First-principles data

Q: What does r2SCAN meta-GGA give for the (201) Zn7Ge(SH)16 surface (C2)?
A: The surface energy is 0.24 J/m2.

Task: estimate the r2SCAN+rVV10 result for KLaCo3Ge3 (P4/nmm).
Answer: bulk modulus 47 GPa

Task: estimate the r2SCAN meta-GGA result for KBa2Pt8 (Cm) (no spin).
Answer: density 14.01 g/cm³, cohesive energy 5.14 eV/atom and states at Fermi level 0.442 per eV per atom

Task: estimate the r2SCAN+U result for Cu2MgO4 (I41/amd).
Answer: energy of formation -1.23 eV/atom

Q: What does r2SCAN meta-GGA give for an interstitial hydrogen atom in Mo3Ge2Si4 (I4/mmm)?
A: The binding energy of one added H atom is -1.10 eV, the volume that one added H atom takes up is 3.0 Å³ and the change of the cell's net moment with one H atom added is 0.00 μB.

Task: estimate the r2SCAN meta-GGA result for Ba2NiGe2 (P21/m).
Answer: energy of formation -0.55 eV/atom

Task: estimate the r2SCAN meta-GGA result for Sc6Pd7Al16 (Fm-3m).
Answer: net moment 0.00 μB/atom

Q: What does r2SCAN+U+rVV10 give for CoSeO3·H2O (P21/c)?
A: The bulk modulus is 35 GPa.

Task: estimate the r2SCAN meta-GGA result for VW (Fd-3m).
Answer: density 13.37 g/cm³, energy above competing phases 2 meV/atom, cohesive energy 6.40 eV/atom and states at Fermi level 0.95 per eV per atom

Q: What does r2SCAN meta-GGA give for the (113) Ge2Si surface (P-42m) (remark: may be polar)?
A: The surface energy is 1.37 J/m2.

Task: estimate the r2SCAN+rVV10 result for CsSbSe3 (P21).
Answer: shear modulus 9 GPa and Young's modulus 22 GPa

Q: What does r2SCAN+rVV10 give for Ge (Cmmm)?
A: The volume is 22.9 Å³/atom.
When Ge (Fd-3m) is measured, the volume is 22.63 Å³/atom (298 K, diffraction).

Q: What does r2SCAN meta-GGA give for the (001) Sc2Hf8Sn2N9 surface (P4/mmm)?
A: The surface energy is 0.90 J/m2.

Q: What does r2SCAN meta-GGA give for SrNb7Mo2NS17 (Cm)?
A: The density is 4.07 g/cm³, the energy above competing phases is 43 meV/atom, the cohesive energy is 5.29 eV/atom and the states at Fermi level is 0.22 per eV per atom.

Task: estimate the r2SCAN meta-GGA result for CsIr3O6 (P63/m).
Answer: energy of formation -0.95 eV/atom

Q: What does r2SCAN meta-GGA give for Ag15AuHg3In5 (P-3m1)?
A: The net moment is 0.00 μB/atom.